Simulation summary

Task: estimate the DFT-r2SCAN result for Ti8Hg4CN3 (space group P-3m1).
Answer: V/N 14.3 Å³/atom

Q: What does DFT-r2SCAN give for FeMn4Ge (space group #8)?
A: The V/N is 13.3 Å³/atom.

Q: What does DFT-r2SCAN give for GdKS2 (space group #166)?
A: The V/N is 26.5 Å³/atom.
In experiments on it, the volume is 26.29 Å³/atom (293 K, diffraction).

Task: estimate the DFT-r2SCAN result for BiLu23Sr12O48 (space group #8).
Answer: V/N 14.2 Å³/atom

Task: estimate the optB86b-vdW result for Al2CuLiTe4 (space group #121).
Answer: V/N 28.4 Å³/atom

Task: estimate the DFT-r2SCAN result for ordered Hf0.75Zr0.25N (space group #221).
Answer: V/N 11.7 Å³/atom

Task: estimate the r2SCAN+rVV10 result for ordered Mg0.8Hg0.2S (space group #36).
Answer: V/N 23.0 Å³/atom

Q: What does DFT-r2SCAN give for Ga2Mg4Ac (space group #65)?
A: The V/N is 23.8 Å³/atom.

Task: estimate the DFT-r2SCAN result for Al14Sr12O33 (space group #82).
Answer: V/N 15.8 Å³/atom

Task: estimate the DFT-r2SCAN result for Co2Y3Ge4 (space group #12).
Answer: V/N 18.8 Å³/atom

Task: estimate the optB86b-vdW result for TiTeSe (space group #156).
Answer: V/N 24.2 Å³/atom

Q: What does r2SCAN+rVV10 give for Li2BaAs (space group P4/nmm)?
A: The V/N is 26.9 Å³/atom.

Q: What does r2SCAN+rVV10 give for ordered MoSe0.5S1.5 (space group #156)?
A: The V/N is 18.7 Å³/atom.

Q: What does DFT-r2SCAN give for Zr5Ge2Bi2 (space group #64)?
A: The V/N is 22.1 Å³/atom.

Q: What does B3LYP give for Pb8Ti15SiO48 (space group Cm)?
A: The V/N is 12.1 Å³/atom.

Task: estimate the r2SCAN+rVV10 result for InSb3Te6 (space group #11).
Answer: V/N 34.1 Å³/atom

Q: What does DFT-r2SCAN give for scheelite-type NdAsO4?
A: The V/N is 12.7 Å³/atom.

Task: estimate the DFT-r2SCAN result for Ga4In2O9 (space group #165).
Answer: V/N 10.6 Å³/atom

Task: estimate the DFT-r2SCAN result for PuFeAl4 (space group Pmma).
Answer: V/N 17.1 Å³/atom

Q: What does DFT-PBEsol give for AlTcHo (space group #74)?
A: The V/N is 18.1 Å³/atom.

Q: What does r2SCAN+rVV10 give for NbTeSe (space group #11)?
A: The V/N is 24.3 Å³/atom.

Task: estimate the DFT-r2SCAN result for AlCo2Sc2 (space group #71).
Answer: V/N 15.9 Å³/atom

Task: estimate the DFT-r2SCAN result for Al2CoFe4 (space group #160).
Answer: V/N 11.9 Å³/atom

Q: What does DFT-r2SCAN give for BaZnO2 (space group P3121)?
A: The V/N is 16.8 Å³/atom.
When BaZnO2 (P3121) is measured, the volume is 17.00 Å³/atom (diffraction).